Calculated properties

Q: What does SevenNet-l3i5 (machine-learned potential) give for InPdTi2 (#123)?
A: The volume is 18 Å³/atom.

Task: estimate the PBEsol result for AlAgMg2Se4 (#121) (ε_biax = +2.4% in the (001) plane).
Answer: volume 25 Å³/atom

Task: estimate the PET-OMat-S (machine-learned potential) result for ScSi2NbO8 (#119).
Answer: volume 11 Å³/atom

Task: estimate the PBEsol result for ZnTiSb (#129).
Answer: volume 19 Å³/atom

Q: What does HSE06+D3 give for CH4 (#15) (under 4 GPa)?
A: The volume is 6 Å³/atom.

Task: estimate the r2SCAN+SOC result for AuAgLaSi2 (#22).
Answer: volume 20 Å³/atom

Q: What does r²SCAN give for Sr3As2 (#164) (remark: doubtful: it relaxed to a cell whose proportions differ from the given one's by over 8%)?
A: The volume is 34 Å³/atom.

Task: estimate the r²SCAN result for In3SbTe2 (Immm).
Answer: volume 29 Å³/atom

Task: estimate the r²SCAN result for Mg6Se4TeS (#8).
Answer: volume 27 Å³/atom

Task: estimate the HSE06 result for Sn3CGe2 (#119).
Answer: volume 24 Å³/atom

Task: estimate the GFN1-xTB (tight binding) result for In3P2As (#119).
Answer: volume 27 Å³/atom

Q: What does rigid-ion Morse (force field) give for ilmenite-type TiMgO3?
A: The volume is 11 Å³/atom.
In experiments on it, the volume is 10.25 Å³/atom (diffraction).

Q: What does SevenNet-l3i5 (machine-learned potential) give for Li2KSb (#225)?
A: The volume is 24 Å³/atom.

Q: What does PBEsol give for GaCdSbSe (#160)?
A: The volume is 28 Å³/atom.

Q: What does HSE06 give for V3Ge (P4/mmm)?
A: The volume is 13 Å³/atom.
Experiment gives V3Ge (Pm-3n) a volume of 13.55 Å³/atom (diffraction).

Q: What does PBEsol give for ordered In0.25Ga0.75Sb0.5As0.5 (#156)?
A: The volume is 27 Å³/atom.

Task: estimate the PET-OMat-S (machine-learned potential) result for In2AuTi (#123).
Answer: volume 20 Å³/atom

Task: estimate the SCAN0 result for GaCsH4 (#216).
Answer: volume 20 Å³/atom

Q: What does optB86b-vdW give for InNi4Sc (#65)?
A: The volume is 14 Å³/atom.

Q: What does r²SCAN give for ordered Ba0.5Ca0.5AgP (#164)?
A: The volume is 23 Å³/atom.

Q: What does EAM (force field) give for AlPt4 (#87)?
A: The volume is 15 Å³/atom.

Q: What does PBEsol give for Cu2BaP2 (#139)?
A: The volume is 18 Å³/atom.

Q: What does HSE06 give for Ba3Au2Zn2As4 (P-3m1) (+1.5% uniaxial strain along [1-100])?
A: The volume is 26 Å³/atom.

Q: What does PET-OMat-S (machine-learned potential) give for ordered V3Ge0.5Si0.5 (#200)?
A: The volume is 13 Å³/atom.